First-principles data

compound; space group; system; lab value; theory; result
ZnBeTe2; P-4m2; -; -; HSE12s; computed band gap 2.58 eV
hexagonal CdS; -; uniaxial strain ∥ [1-100]: +0.5%; unstrained CdS (P63mc): band gap 2.42 eV (bulk); DFT-PBEsol; computed band gap 1.04 eV
monoclinic Lu2O3; -; -; Lu2O3 (I213): volume 13.94 Å³/atom (diffraction); PET-OMat-S (machine-learned potential); volume 12.8 Å³ per atom
ordered AlAs0.2Sb0.8; I-4; -; -; PET-OMat-S+D3(BJ) (machine-learned potential); "shear modulus (Hill average) 30.72 GPa; Young's modulus (Hill average) 78.17 GPa; elastic constant C11 91.54 GPa; elastic constant C12 36.35 GPa; elastic constant C13 43.68 GPa; elastic constant C33 84.22 GPa"